First-principles data

Sn5Si11 in Pm, on the lattice of Ge5Si11
functional: HSEsol
computed band gap: 0.00 eV

O1-NiO2 in P-3m1
functional: LDA (VWN)
computed band gap: 0.70 eV

GaAl₂BN₄ in Pmm2, under an applied pressure of 8 GPa
functional: HSE06@PBE
computed band gap: 2.95 eV

antimony arsenide in P2/m
functional: DFT (LDA)
computed band gap: 0.00 eV
observed: SbAs (R3m): band gap 0 eV (metallic, no gap)

TaNb₂CN₂ in P6̄m2, biaxially strained by +4.5% in the (0001) plane
functional: DFT (r2SCAN)
computed band gap: 0.00 eV

InGaAlAs₃ (indium gallium aluminum arsenide) in Cm
functional: PBE0@PBE
computed band gap: 1.93 eV

Sr2Pd2In in C2/c, +4.5% biaxial strain in the (100) plane
functional: DFT (LDA)
computed band gap: 0.00 eV

ordered KTa₀.₅Nb₀.₅O₃ in P4/mmm, uniaxial strain ε = -1.2% along [001]
functional: hybrid DFT (HSE06)
computed band gap: 2.81 eV
observed: unstrained KTa0.5Nb0.5O3 (alloy): band gap 3.6 eV

Sr3Al3Si2TaO14 in P321, on the lattice of Sr3Ga3Si2TaO14
functional: DFT (PBEsol)
computed band gap: 4.50 eV

ordered LiTa₀.₅Nb₀.₅O₃ in I4mm, biaxially strained by +1.5% in the (001) plane
functional: DFT (PBEsol)
computed band gap: 1.83 eV

LiFeMn₂O₆ (lithium iron manganese oxide) in R3
functional: DFT (PBEsol)
computed band gap: 0.67 eV

kyawthuite (BiSbO4) in C2/c, +2% biaxial strain in the (001) plane
functional: DFT (LDA)
computed band gap: 2.46 eV